Calculations on Al$_{2}$N$_{4}$ScY in R-3m, rhombohedral with PBEsol yield an electron effective mass of 0.32 m0.
Calculations on AlBN$_{2}$ in R3m, rhombohedral with PBEsol yield an electron effective mass of 0.42 m0.
Calculations on HgMgTe$_{3}$Zn in P3m1, trigonal with PBEsol yield an electron effective mass of 0.05 m0.
Calculations on Na4H3Cl in Pm-3m with rSCAN yield an electron effective mass of 0.49 m0.
Calculations on Al3PN2 in Cmc21 with PBEsol yield an electron effective mass of 0.38 m0.
Calculations on Li$_{2}$O$_{2}$Pd in Immm, orthorhombic (under uniaxial strain of -2.25% in the [010] direction) with PBE yield an electron effective mass of 0.83 m0.
Calculations on BN (boron nitride) in F-43m, cubic (biaxially strained by +1% in the (111) plane, cell otherwise fixed) with PBE yield an electron effective mass of 0.39 m0.
With r²SCAN, we obtain for half-Heusler RhSbTi an electron effective mass of 0.65 m0.
Calculations on BeCdTe$_{3}$Zn in P3m1, trigonal with TASK yield an electron effective mass of 0.18 m0.
Calculations on chalcopyrite-type LiN$_{2}$P with revPBE yield an electron effective mass of 0.46 m0.
Calculations on C$_{2}$K$_{2}$Pd in P-3m1, trigonal (under uniaxial strain of +0.5% in the [0001] direction) with GLLB-SC yield an electron effective mass of 0.48 m0.
Calculations on wurtzite boron monophosphide in P6$_{3}$mc, hexagonal (+2.4% biaxial strain parallel to (11-20)) with LDA yield an electron effective mass of 0.34 m0. When unstrained BP (zincblende, F-43m) is measured, the electron mass is 0.67 m_e (300 K).
Calculations on PtS in P42/mmc (-0.75% uniaxial strain along [001]) with LDA yield an electron effective mass of 1.09 m0.
With PBEsol, we obtain for CuAu-ordered In$_{0.5}$Ga$_{0.5}$P an electron effective mass of 0.08 m0. When In0.5Ga0.5P (alloy, F-43m) is measured, the electron mass is 0.092 m_e (film, optically detected cyclotron resonance).
With PBE, we obtain for N$_{2}$Sr$_{2}$Zn in I4/mmm, tetragonal (+2.25% biaxial strain parallel to (001)) an electron effective mass of 0.33 m0.
Calculations on antifluorite Li2Te in Fm-3m (-1.2% uniaxial strain along [111]) with PBE+D3 (remark: doubtful) yield an electron effective mass of 0.30 m0.
With PBEsol, we obtain for BeCl2 in P3121 an electron effective mass of 0.43 m0.
Calculations on Ruddlesden-Popper distrontium titanate in I4/mmm, tetragonal with PBEsol (remark: doubtful) yield an electron effective mass of 0.59 m0.
Calculations on GeSiC2 in P-6m2 (-3% uniaxial strain along [1-100], other dimensions held) with PBE+D3(BJ) yield an electron effective mass of 0.42 m0.
Calculations on HfSiC2 in R3m (+1.2% biaxial strain in the (0001) plane) with r²SCAN (remark: doubtful) yield an electron effective mass of 0.52 m0.
Calculations on MgO (magnesium monoxide) in Fm-3m, cubic (shear strain of +1.5% between the [001] and [110] directions) with PBE+D3(BJ) yield an electron effective mass of 0.35 m0.
Calculations on B1 lithium chloride with r²SCAN yield an electron effective mass of 0.46 m0.
With PBEsol, we obtain for α-beryllium monoxide (pressurized to 6 GPa) an electron effective mass of 0.61 m0.
Calculations on YTaO$_{4}$ (yttrium orthotantalate) in I4$_{1}$/amd, tetragonal with PBE yield an electron effective mass of 0.61 m0.
Calculations on rutile tin(IV) oxide (pressurized to 1.5 GPa) with PBE+SOC yield an electron effective mass of 0.19 m0. When SnO2 (P42/mnm) at ambient pressure is measured, the electron mass is 0.3 m_e (density-of-states).
Calculations on ordered Na$_{1.75}$Li$_{0.25}$O in P-43m, cubic with PBE yield an electron effective mass of 0.34 m0.
With PBEsol, we obtain for half-Heusler titanium cobalt antimonide (+2.4% biaxial strain parallel to (001)) (remark: doubtful) an electron effective mass of 2.33 m0.
With PBEsol, we obtain for zinc-blende cadmium(II) telluride an electron effective mass of 0.05 m0. Experimentally, CdTe (F-43m) has an electron mass of 0.11 m_e (zincblende, 300 K).
Calculations on fluorite CdF2 in Fm-3m (at 3 GPa) with PBEsol yield an electron effective mass of 0.37 m0. Experiment gives CdF2 (Fm-3m) at ambient pressure an electron mass of 0.4 m_e.
With WC+SOC, we obtain for rock-salt calcium monoselenide (pressurized to 3 GPa) an electron effective mass of 0.35 m0.
Calculations on AlAsIn$_{2}$P$_{2}$ in I-4m2, tetragonal with PBEsol yield an electron effective mass of 0.08 m0.
With PBEsol, we obtain for Al$_{3}$AsSb$_{2}$ in P3m1, trigonal (uniaxial strain ∥ [0001]: +3%, transverse dimensions constant) (remark: doubtful: the gap is so narrow that the bands may be inverted) an electron effective mass of 0.07 m0.